Computed values

Task: estimate the PBEsol result for Ga₃Y₄BN₈ (P3m1).
Answer: calculated band gap 0.45 eV

In the lab, MgSiN2 (Pna21) shows a smallest direct gap of 6.35 eV (film, optical transmittance).
Task: estimate the PBEsol result for chalcopyrite MgSiN₂ (I4̄2d) (biaxially strained by +2.4% in the (001) plane, cell otherwise fixed).
Answer: calculated smallest direct gap 3.551 eV